Simulation summary

crystal  space group  system  method  remark  result  experiment
Zr3PbO8  Cmmm, #65  -  GGA-PBE  -  electron band mass 0.47 m_e  -
CoFe4 (001) surface  I4/mmm, #139  7.1 Å thick film  GGA-PBE  -  mean density of states in a window of roughly ±0.2 eV centred on E_F 1.203 states/eV per atom; spin polarization ratio near the Fermi energy -74.62 %; maximum local spin moment 2.907 Bohr magnetons  -
WSSe  P-3m1, #164  two-dimensional crystal, thickness of 4 layers  rev-vdW-DF2  -  hole eff. mass (directional harmonic avg.) 0.731 m_e  -
SnPbS2 (10-10) surface  R-3m, #166  5.9 Å thick film  PET-MAD-S 1.6 (machine-learned potential)  -  specific surface energy 0.30 J m⁻²  -
ordered Zr0.5Ti0.5O2  -  slab model of the (100) surface, thickness ~10 Å, Se replacing the outermost O atoms  r2SCAN meta-GGA  -  calculated electronic band gap 2.47 eV  -
V3NbO8  Cmmm, #65  neutral oxygen vacancy (site 3 of 3), 24-atom supercell  GGA-PBEsol  -  mean density of states in a window of roughly ±0.4 eV centred on E_F 0.534 states/eV per atom; spin polarization ratio near the Fermi energy 34.84 %; cell spin magnetic moment 8.466 Bohr magnetons; maximum local spin moment 1.212 Bohr magnetons  -
chalcopyrite BeSiN2  I-42d  neutral Be-on-Si antisite, 32-atom cell, from the pure elements  LAK  doubtful: it includes the strain energy of another functional's geometry  formation enthalpy 5.34 eV  -
In2ZnTe2Se2  Fmm2, #42  -  rSCAN  doubtful: it includes the strain energy of another functional's geometry  formation energy referenced to the I-42m phases of ZnIn2Se4 and ZnIn2Te4 12.93 meV per atom  -
TiSnSe4  P2/m  sheet, 2 layers  r2SCAN+SOC  -  vacuum work function 5.88 eV  -
BiPtHf  I4mm, #107  neutral interstitial hafnium, 27-atom supercell  GGA-PBE  -  mean density of states in a window of roughly ±0.4 eV centred on E_F 0.630 states/eV per atom  -
Al3BAs4  R3m  (11-20) surface, 9.6 Å film  GGA-PBE  doubtful: it includes the strain energy of another functional's geometry  specific surface energy 0.56 J m⁻²  -
NiAs-type titanium monosulfide (10-10) surface  -  5.6 Å thick film  GGA-PBEsol  -  specific surface energy 1.17 J m⁻²  -
KMgBi  -  (100) film, about 7 Å thick (on the ordered crystal's own axes), with Tl for the outermost K  HSE06 hybrid DFT  -  calculated electronic band gap 0.61 eV  -
silicon (111) surface  -  15.7 Å slab, dangling bonds saturated with H  LAK  -  valence band maximum below the vacuum level 5.01 eV  -
sodium manganese dioxide  P2/c, #13  -  vdW-DF2  -  maximum local spin moment 3.430 Bohr magnetons  NaMnO2 (C2/m): ordered moment 2.92 μB (for Mn)
Ni2CoFeB2  Fmm2, #42  -  MACE-MPA-0 (machine-learned potential)  -  bulk modulus B_0 243 GPa  -
A15 Zr3Sn  Pm-3n  Sb substituting for Sn, 1 in 8  r2SCAN meta-GGA  -  ΔE_sub -0.31 eV  -
Pt2SnS2Se4  -  two-dimensional crystal  DFT-LDA  -  valence band maximum below the vacuum level 6.14 eV  -
Th2Al  I4/mcm  -  r2SCAN meta-GGA  -  formation energy from the elements -0.27 eV per atom  -
ordered Sn0.5Si0.5O2  C2, #5  -  PW91  -  electron band mass 0.63 m_e  -
TiBrCl  P4/nmm  neutral Ti vacancy, 24-atom cell  GGA-PBEsol  -  cell spin magnetic moment 12 Bohr magnetons; maximum local spin moment 1.575 Bohr magnetons  -
C16 NiZr2 (101) surface  I4/mcm, #140  10.2 Å thick film  GGA-PBE  -  specific surface energy 1.75 J m⁻²  -
FeSi  P63/mmc  -  GGA-PBEsol  -  net magnetic moment μ 0.39 μB/atom  FeSi (phase not stated): saturation moment per atom 0.1 μB (5 K, disordered alloy, per Fe atom, magnetisation measurements)
C  Fd-3m  F substituting for C, 1 in 32  SevenNet-l3i5 (machine-learned potential)  -  ΔE_sub 2.84 eV  -